First-principles data

- In3 S2 Sb3 Se1 Te6, two-dimensional (2D) nanosheet: hybrid DFT (HSE06) calculated energy band gap 1.02 eV
- L12 Au3Li(111) surface, 11.5 Å thick film: r2SCAN+D3(BJ) work function Φ 4.67 eV
- 4H-SiC (P63mc), (10-10) surface, 8.0 Å film, hydrogen-capped: PET-OMAD-S+D3(BJ) (machine-learned potential) surface energy referenced to the bulk and molecular H2 0.340 J m-2
- Al5 As2 P3(11-20) surface (R3m), 4.0 Å thick film: DFT (LDA) ionization potential (IP) 5.94 eV
- Bi2 S2 Se1 (Pnma): DFT-PBE conduction-band effective mass 0.37 m₀
- TiSi (Cmmm), (100) surface, 3.7 Å film: DFT (LDA) (remark: doubtful) average DOS within approximately ±0.2 eV of the Fermi level 1.146 states/eV per atom
- copper chromium disulfide (R3m), Sn at the Cr position (Sn(Cr)), 1/7 substitution: DFT-PBEsol net spin magnetization integrated over the cell 17 μB, max. atomic spin moment ms 2.509 μB
- MnP-type palladium monosilicide(001) surface (Pnma), 15.2 Å thick film: DFT-PBEsol mean nearest-neighbor separation 2.423 Å, distance between the top and bottom atomic planes of the slab 14.09 Å, minimum interatomic distance 2.400 Å
- In3P2As (I-4m2): DFT-PBE a-axis lattice constant 4.260 Å, c 18.04 Å, D_calc 4.883 g/cm³, mean nearest-neighbor separation 2.597 Å, minimum interatomic distance 2.587 Å
- Hf1 Zr1 (P-3m1): PET-OMAD-S (machine-learned potential) cell volume per atom 21.8 Å³ per atom
- CuPt-ordered InAlP2 (R3m): DFT-PBE calculated energy band gap 1.40 eV [lab value: In0.5Al0.5P (zincblende random alloy, F-43m): smallest direct gap = 2.6 eV (film, low-temperature optical absorption)]
- V2CO2 (I-4m2), sheet, 3 layers: PBE+U net spin moment 0.38 μB per atom
- Al1 Cu1 Ta2 (Pmmm): PET-OMAD-S (machine-learned potential) Voigt–Reuss–Hill shear modulus 57.60 GPa, aggregate Young's modulus Y (VRH) 155.0 GPa, Hill-averaged Poisson ratio 0.345, vL (polycrystal) 4.476 km/s, speed of sound (shear waves, polycrystal) 2.176 km/s, Debye temperature (elastic) 292.3 K
- F6 Lu1 Y1 (P2/m), neutral vacant Y site (Vac(Y)), supercell of 32 atoms: DFT-PBE calculated largest Eg near the Fermi energy 5.618 eV, calculated energy gap between occupied and unoccupied states 0.000 eV
- Hf3TiC4 (P4/mmm), (110) surface, 9.1 Å film: DFT-PBEsol calculated energy band gap 0.00 eV
- Cd1 Ni1 Pt2(010) surface (C2/m), 5.5 Å thick film: DFT-PBE work function Φ 4.59 eV
- C10 Si8 Sn1 Ti1 (Pm): GFN1-xTB (tight binding) cell volume per atom 11.4 Å³ per atom
- carbon(10-11) surface (R-3), H-passivated thin film, t = 7.1 Å: DFT (r2SCAN) ionization potential (IP) 4.29 eV
- wurtzite zinc monosulfide (P63mc): DFT (r2SCAN) a-axis lattice constant 3.805 Å, c 6.242 Å [lab value: a = 3.819, c = 6.247 Å (wurtzite)]
- Fe1 Ni2 (I4/mmm), Pt at the Fe position (Pt(Fe)), 1/9 substitution: DFT-PBE a-axis lattice constant 2.532 Å, c 10.65 Å, mean distance between the dopant and its 12 nearest neighbours 2.560 Å, relative variation of the volume per atom 1.688 %
- Mg2SiSe6S (R3): PBE+D3(BJ) calculated minimum direct band gap 0.915 eV
- calcium boride (Pm-3m): SCAN calculated energy gap between occupied and unoccupied states 0.021 eV
- Bi1 Sb1 Te3 (C2/m), neutral antisite Bi on the Sb sublattice (Bi(Sb)), 30 atoms per supercell, pure elements as reference: PBE+D3(BJ) formation energy -0.26 eV
- Bi2 Sn3(0001) surface (P-3m1), 7.0 Å thick film: DFT-PBE calculated energy band gap 0.00 eV